First-principles data

DFT (PBE) gives 1T-CrTe<sub>2</sub> a net moment of 0.82 μB/atom. Experiment gives it a saturation moment per atom of 0.7 μB (magnetisation).
r2SCAN+U gives CsMo<sub>2</sub>O<sub>8</sub>V in P-3m1, #164 a net moment of 0.00 μB/atom.